* GaAlAsSb (space group P3m1, No. 156), +3.6% uniaxial deformation along [11̄00], cell otherwise fixed: PBE lowest optical phonon frequency at Γ (imaginary shown as negative) 49.72 1/cm
* AgCuAl (space group P3m1, No. 156), +2.4% strain applied along the [0001] axis: vdW-DF2 D(E) averaged from about 0.2 eV below to about 0.2 eV above EF 0.297 states/eV per atom, avg. Fermi velocity vF 9.727 10⁵ m/s
* rock-salt InSb (space group Fm-3m), +1.5% biaxial strain in the (001) plane: PBEsol (remark: doubtful) elastic strain energy 4.515 meV atom⁻¹
* Hf₂GeSiO₈ (space group I4̄, No. 82): PBEsol (remark: without LO-TO splitting) highest Γ-point phonon frequency 850 1/cm
* InN, +1.5% biaxial strain in (101̄0), no Poisson relaxation: PBEsol (remark: without LO-TO splitting) highest Γ-point phonon frequency 537 1/cm [measured: InN (F-43m): highest zone-centre phonon 457 cm⁻¹ (film, Raman scattering)]
* antifluorite Li₂Te (space group Fm3̄m, No. 225): RPBE hole conductivity effective mass (directional harmonic mean) 0.495 m_e
* Li₂MnF₄ (space group Cmmm, No. 65): PBEsol bulk modulus K 68 GPa
* FeSiAs (space group F4̄3m, No. 216): LDA E_f -0.2 eV per atom
* FeNiGe₂O₆ (space group C2/c, No. 15): PBE+U cell length a 9.839 angstrom, b lattice parameter 9.129 angstrom, lattice parameter c 5.257 angstrom, lattice angle β of the conventional cell 102.6 °
* Pb₂ZrTiO₆ (space group Pmm2, No. 25), input geometry: Pmm2, No. 25: PBEsol average volume per atom 14 Å^3/atom
* rock-salt SiC (space group Fm3̄m, No. 225): PBE cell length a 4.057 angstrom, mass density 3.988 g/cm3, average nearest-neighbour interatomic distance 2.029 angstrom [measured: SiC (phase not stated): density 3211 kg/m³]
* SiSn (space group R3̄m, No. 166), +2% biaxial strain in (112̄0), no Poisson relaxation: PBEsol average nearest-neighbour interatomic distance 2.499 angstrom, shortest Si–X distance (X in the first shell) 2.374 angstrom, longest Si bond length in the first coordination shell 2.640 angstrom